Computed values

Within vdW-DF-cx, Fe2Ni3Ag (P4/mmm) (remark: doubtful: it includes the strain energy of another functional's geometry) is found to have a formation energy from the elements of 0.1 eV atom⁻¹.
L12 Pt3Ti (Pm-3m) (-1% uniaxial deformation along [111]) was studied in EAM (force field), where its volume equals 15 Å3/atom. Experimentally, unstrained Pt3Ti (Pm-3m) has a volume of 14.80 Å³/atom (diffraction).
Within HSE06, PbHgS2 (P-4m2) (under 0.5 GPa pressure) is found to have a lowest ω_opt(Γ) (< 0 if imaginary) of 22.88 cm⁻¹.
Within SevenNet-l3i5 (machine-learned potential), half-Heusler LiZnAs (F-43m) (+2% uniaxial strain along [110]) is found to have a strain energy E_s of 1.752 meV/atom and an axial stress under uniaxial loading (tensile positive) of 1.574 GPa.
Within WC, ordered Cs0.5Rb1.5Se (P-4m2) is found to have a volume of 44 Å3/atom.
RhRuTi2 (Fm-3m) was studied in PET-OMAD-S (machine-learned potential) (remark: without LO-TO splitting), where its highest Γ-point phonon frequency equals 256 cm⁻¹.
Within AM05, IrGe (R-3m) is found to have a volume of 17 Å3/atom. Measurements on IrGe (Pnma) find a volume of 15.37 Å³/atom (diffraction).
CdBeSe2 (Cm) (under 1 GPa pressure) was studied in r²SCAN, where its volume equals 22 Å3/atom.
Within PBEsol, InLaCa2O (P4/mmm) is found to have a volume of 23 Å3/atom.
Within PBEsol, PdIrBaO6 (P312) ((0001) biaxial strain, ε = -0.8%) is found to have an electron spin polarization in an energy window around E_F of 3.78 %, a maximum site-projected spin moment of 1.021 μB, a strain energy E_s of 0.939 meV/atom and an average in-plane stress (σ_xx + σ_yy)/2 (tensile > 0) of -1.521 GPa.
Within r²SCAN, Pd2InCa (P4/mmm) is found to have a density of 8.047 g/cm³, a mean distance to the closest neighbouring atom of 2.910 Å, an avg. distance from Ca to its 8 NNs of 2.910 Å and an avg. distance from In to its 8 NNs of 2.910 Å.
AgCuNi6Co4 (I4/mmm) was studied in PBEsol, where its N(E) within ~0.4 eV of E_F equals 1.038 states/eV per atom, its electron spin polarization in an energy window around E_F equals -63.40 %, its shear modulus (VRH average) equals 97.61 GPa, its E_VRH equals 253.7 GPa, its highest Gamma-point phonon wavenumber of the calculated cell equals 288.7 cm⁻¹ and its maximum site-projected spin moment equals 1.727 μB.
Within LDA, IrHfLiGe (F-43m) is found to have a volume of 15 Å3/atom.
tetragonal perovskite TiPbO3 ((110) biaxial strain, ε = +4.5%) was studied in r²SCAN (remark: doubtful: two programs disagree under PBEsol), where its unit-cell parameter c equals 4.552 Å. As measured, unstrained TiPbO3 (tetragonal perovskite, P4mm) has a = 3.899, c = 4.153 Å (298 K).
ordered Si0.5Ge0.5 (Cm) was studied in HSE06, where its calculated lowest direct bandgap equals 1.556 eV.
Al4Ga2N3As3 (Cm) was studied in PBEsol, where its N(E) within ~0.4 eV of E_F equals 0.082 states/eV per atom, its shear modulus (VRH average) equals 46.79 GPa, its E_VRH equals 121.4 GPa, its Voigt-Reuss-Hill Poisson ratio ν_VRH equals 0.297, its longitudinal wave speed c_L in a polycrystal equals 6.042 km s⁻¹ and its transverse sound velocity v_t of the polycrystalline aggregate equals 3.246 km s⁻¹.
Within SOGGA, ordered Hg0.8Cd0.2Se0.4Te0.6 (Imm2) ((010) biaxial strain, ε = +1%) (remark: without LO-TO splitting) is found to have a highest Γ-point phonon frequency of 171 cm⁻¹.
HfY2MgO6 (R-3) was studied in PBEsol, where its bulk modulus B equals 114 GPa.
Within HSE06, ordered Hg0.75Zn0.25Se0.25Te0.75 (Pmm2) ((001) biaxial strain, ε = +0.8%) is found to have a calculated energy gap of 0.3 eV.
MgCu2Ga (Fm-3m) was studied in r²SCAN, where its N(E) within ~0.2 eV of E_F equals 0.200 states/eV per atom, its average electron speed at the Fermi level equals 12.81 10⁵ m/s, its shear modulus (VRH average) equals 42.85 GPa, its E_VRH equals 113.1 GPa, its C11 equals 128.4 GPa and its C12 equals 92.21 GPa.
Sc3RbK2S6 (Cm) was studied in WC, where its calculated lowest direct bandgap equals 2.263 eV.
Al3P2As (Pmm2) was studied in PBEsol, where its volume equals 21 Å3/atom.
Bi2NiLa (P4/nmm) (lattice parameters set to LaPdBi2 values) was studied in r²SCAN, where its mean distance to the closest neighbouring atom equals 2.993 Å and its ⟨d⟩ from the Ni site to its 4 NNs equals 2.678 Å.
Within MACE-MPA-0 (machine-learned potential), Y2Si (I4/mcm) is found to have a volume of 26 Å3/atom.
Within PET-OMAD-S (machine-learned potential), ordered Ga0.5Al0.5N (R-3m) (under 3 GPa pressure) is found to have a mean κ_lat (T = 300 K) of 18.89 W/mK, a basal-plane (⊥ c) lattice thermal conductivity at T = 300 K of 19.52 W/mK, a lattice contribution to the c-axis thermal conductivity at 300 K of 17.63 W/mK and a κ_l,avg (300 K, no isotope scattering) of 19.02 W/mK.
Within PBEsol, Ag2Lu (I4/mmm) is found to have a ρλ figure of merit for basal-plane transport of 14.97 10⁻¹⁶ Ω m² and a ρλ product along [001] of 17.58 10⁻¹⁶ Ω m².
Within PET-OMat-S (machine-learned potential), GaAl4As4P (I-4m2) is found to have a volume of 23 Å3/atom.
Rh4W (I4/m) was studied in PBEsol+DMFT, where its max. long-lived d moment (PM state) equals 0.096 μB, its largest instantaneous d-electron local moment equals 1.286 μB and its quasiparticle mass enhancement factor m*/m_b equals 1.151.
InZrSe (P4/nmm) was studied in PBEsol, where its resistivity ρ at 300 K equals 30 micro-ohm cm.
Within r2SCAN+rVV10, ZrSn2Se4Te2 (P3m1) (+1.5% biaxial strain in the (0001) plane, other dimensions held) is found to have a N(E) within ~0.2 eV of E_F of 0.107 states/eV per atom.
Within LDA (VWN), rhombohedral InSe is found to have a calculated lowest direct bandgap of 0.179 eV. Measurements on InSe (R3m) find a smallest direct gap of 1.35 eV (rhombohedral).
NaAg2BiBrCl5 (P1) was studied in r²SCAN, where its average electron effective mass equals 1.10 m0.